{"formula": "Pb2BiTaO6", "sg": "C2/m", "case": "-1% biaxial strain in the (100) plane", "xc": "MACE-MPA-0 (machine-learned potential)", "energy difference ΔE with respect to the unstrained lattice [meV atom⁻¹]": 2.142, "mean in-plane normal stress in the tension-positive convention [GPa]": -2.250}
{"formula": "Zr5Sb4", "sg": "P6_3/mcm", "xc": "PBEsol", "average volume per atom [Å³/atom]": 21.6}
{"formula": "InCuO", "sg": "P21/m", "case": "at 4.5 GPa", "xc": "r2SCAN", "length of lattice vector a [Å]": 6.048, "b [Å]": 5.529, "unit-cell parameter c [Å]": 6.150, "ρ [g/cc]": 6.836, "nearest-neighbor distance averaged over all atoms [Å]": 1.987, "shortest Cu nearest-neighbour distance [Å]": 1.829}
{"formula": "SnGa3Co4", "sg": "P4/mmm", "case": "+0.75% [100] uniaxial strain", "xc": "PET-OMAD-S (machine-learned potential)", "energy difference ΔE with respect to the unstrained lattice [meV atom⁻¹]": 0.306, "σ (uniaxial, tension positive) [GPa]": 0.988}
{"formula": "LaCuSe3", "sg": "R-3c", "xc": "MACE-MPA-0 (machine-learned potential)", "average volume per atom [Å³/atom]": 22.4}
{"formula": "Au", "sg": "Fm-3m", "case": "+2.4% uniaxial strain along [110], other dimensions held", "xc": "r2SCAN", "DOS near E_F (about ±0.2 eV) [states/eV per atom]": 0.275, "⟨v_F⟩ [10⁵ m/s]": 14.16}
{"formula": "ordered Ga0.8Al0.2P", "sg": "I-4m2", "case": "at 3 GPa", "xc": "r2SCAN", "average volume per atom [Å³/atom]": 19.7}
{"formula": "FeTl2F5", "sg": "P4/mmm", "xc": "r2SCAN", "average volume per atom [Å³/atom]": 18.8}
{"formula": "Al2MoTi3", "sg": "P-3m1", "xc": "r2SCAN+rVV10", "remark": "doubtful: it includes the strain energy of another functional's geometry", "formation energy [eV atom⁻¹]": -0.42}
{"formula": "ZnCo4", "sg": "I4/m", "case": "FM configuration", "xc": "rVV10", "DOS near E_F (about ±0.4 eV) [states/eV per atom]": 1.221, "spin polarisation in the vicinity of the Fermi level [%]": -67.08, "maximum site-projected spin moment [Bohr magnetons]": 1.558}
{"formula": "CuO", "sg": "P4_2/mmc", "case": "+0.75% biaxial strain parallel to (110)", "xc": "optB86b-vdW", "DOS near E_F (about ±0.2 eV) [states/eV per atom]": 0.558, "⟨v_F⟩ [10⁵ m/s]": 2.972, "energy difference ΔE with respect to the unstrained lattice [meV atom⁻¹]": 0.483, "mean in-plane normal stress in the tension-positive convention [GPa]": 1.008}
{"formula": "ε-MoO3", "case": "applied [100]–[010] shear of +4.5%", "xc": "HSE06", "theoretical smallest direct gap [eV]": 4.121, "median optical excitation energy [eV]": 7.115, "expt.": "MoO3 (orthorhombic alpha-MoO3, Pnma): smallest direct gap = 3.2 eV (nanostructure, diffuse reflectance spectroscopy)"}